W4Se5Te3 [P3m1], +0.75% biaxial strain in the (0001) plane | DFT (LDA) (remark: doubtful: the gap is so narrow that the bands may be crossed or inverted) | calculated band-gap energy 0.04 eV
ScRuGe [P-62m], -3.6% biaxial strain in the (0001) plane, other dimensions held | LAK | near-Fermi-level density of states (DOS, window half-width ≈ 0.2 eV) 0.246 states/eV per atom | E_strained − E_unstrained 57.78 meV per atom | mean biaxial stress (tension positive) -16.12 GPa
AlB2-type scandium diboride | SevenNet-l3i5 (machine-learned potential) | lowest zone-centre optic mode frequency (negative when imaginary) 348.1 cm^-1
SrPbTi2O6 [P4/mmm], +1.2% biaxial strain in the (001) plane | DFT-r2SCAN (remark: doubtful) | hole conductivity effective mass (directional harmonic mean) 1.625 mₑ
LaNi3B2 [P6/mmm] | DFT-r2SCAN | near-Fermi-level density of states (DOS, window half-width ≈ 0.2 eV) 0.687 states/eV per atom
Mo3Ti [Pm-3n] | DFT-PBE | calculated band-gap energy 0.00 eV
Ga3AlN4 [P3m1] | GFN1-xTB (tight binding) | K_0 98 GPa
CuAsSe2 [P-4m2] | DFT (LDA) (remark: doubtful: it includes the strain energy of another functional's geometry) | E_form 0.02 eV per atom; vs experimental value: CuAsSe2 (phase not stated): formation enthalpy -73.8 kJ/mol (298 K, EMF)
Li2GeWO6 [P4/m] | DFT-HSE06 | calculated band-gap energy 2.94 eV
Pb2MgSeTe2 [I4mm] | DFT-PBE | E_form -0.57 eV per atom
AuSbAsCl [P3m1], at 2 GPa | PBE+D3(BJ) | volume 21.9 Å^3/atom
In2GaBi3 [C222] | DFT-PBEsol | volume 28.0 Å^3/atom
B2NP [P-6m2] | rev-vdW-DF2 | volume 12.4 Å^3/atom
Pb2SnTiO6 [P4mm], at 12 GPa | DFT-HSE06 | calculated band-gap energy 2.93 eV
cadmium telluride | PET-OMat-S+D3(BJ) (machine-learned potential) | K_0 38 GPa; vs experimental value: bulk modulus 42.1 GPa
AuGa2 [P-3m1] | DFT-r2SCAN | volume 17.9 Å^3/atom; vs experimental value: AuGa2 (Fm-3m): volume 18.57 Å³/atom (diffraction)